Task: estimate the r2SCAN and r2SCAN+rVV10 result for CdZn4Te4Se (Imm2).
Answer: refractive indices for light polarised (along a) 2.752, refractive indices for light polarised (along b) 2.740 and refractive indices for light polarised (along c) 2.756

Task: estimate the DFT (r2SCAN) result for Sr4O(SeO3)Se2 (#6).
Answer: refractive indices for light polarised (at θ = 19° from z and φ = 0° from x) 2.009, refractive indices for light polarised (at θ = 71° from z and φ = 180° from x) 2.049 and refractive indices for light polarised (along b) 2.076

Q: What does DFT (r2SCAN) give for IrTaO4 (I41md)?
A: The refractive indices for light polarised (across c) is 2.784 and the refractive indices for light polarised (along c) is 2.804.

Task: estimate the DFT (r2SCAN) result for chalcopyrite AgAlS2.
Answer: refractive indices for light polarised (across c) 2.320 and refractive indices for light polarised (along c) 2.243
In the lab, it shows a refractive index of 2.3 (chalcopyrite).

Q: What does DFT (r2SCAN) give for La3BiO4Se3 (#38)?
A: The refractive indices for light polarised (along a) is 3.373, the refractive indices for light polarised (along b) is 2.504 and the refractive indices for light polarised (along c) is 2.384.

Q: What does DFT (r2SCAN) give for langasite-type La3Ga5ZrO14?
A: The refractive indices for light polarised (across c) is 1.957 and the refractive indices for light polarised (along c) is 1.983.

Q: What does r2SCAN and r2SCAN+rVV10 give for BaZnGeSe4 (#40)?
A: The refractive indices for light polarised (along a) is 2.289, the refractive indices for light polarised (along b) is 2.291 and the refractive indices for light polarised (along c) is 2.545.

Task: estimate the DFT (r2SCAN) result for Rb6HgSe4 (#186).
Answer: refractive indices for light polarised (across c) 1.964 and refractive indices for light polarised (along c) 1.987

Task: estimate the DFT (r2SCAN) result for CaAl2SiN4 (#31).
Answer: refractive indices for light polarised (along a) 2.117, refractive indices for light polarised (along b) 2.104 and refractive indices for light polarised (along c) 2.091

Q: What does r2SCAN and r2SCAN+rVV10 give for WMo2S6 (#156)?
A: The refractive indices for light polarised (across c) is 3.709 and the refractive indices for light polarised (along c) is 2.227.

Task: estimate the DFT (r2SCAN) result for Ag5BiF8 (#119).
Answer: refractive indices for light polarised (across c) 1.917 and refractive indices for light polarised (along c) 1.978

Task: estimate the DFT (r2SCAN) result for Be2Si2AsP3 (C2).
Answer: refractive indices for light polarised (at θ = 3° from z and φ = 0° from x) 2.975, refractive indices for light polarised (along b) 2.985 and refractive indices for light polarised (at θ = 87° from z and φ = 180° from x) 3.010

Task: estimate the DFT (r2SCAN) result for C2H9Ag2N2S3Sb (Pc).
Answer: refractive indices for light polarised (along b) 1.976, refractive indices for light polarised (at θ = 50° from z and φ = 180° from x) 2.249 and refractive indices for light polarised (at θ = 40° from z and φ = 0° from x) 2.325

Q: What does DFT (r2SCAN) give for ZnP2 (#33)?
A: The refractive indices for light polarised (along a) is 2.911, the refractive indices for light polarised (along b) is 3.008 and the refractive indices for light polarised (along c) is 3.048.
As measured, ZnP2 (P41212) has a refractive index of 3.28 (single crystal, at 632.8 nm, in the basal plane, 293 K) and a refractive index of 3.115 (single crystal, at 632.8 nm, along c, 293 K).

Q: What does DFT (r2SCAN) give for Sc4Zr3O12 (P1)?
A: The refractive indices for light polarised (at θ = 47° from z and φ = 45° from x) is 2.123, the refractive indices for light polarised (at θ = 55° from z and φ = −86° from x) is 2.157 and the refractive indices for light polarised (at θ = 63° from z and φ = 163° from x) is 2.160.

Task: estimate the DFT (r2SCAN) result for BaAl4O7 (#31).
Answer: refractive indices for light polarised (along a) 1.664, refractive indices for light polarised (along b) 1.672 and refractive indices for light polarised (along c) 1.674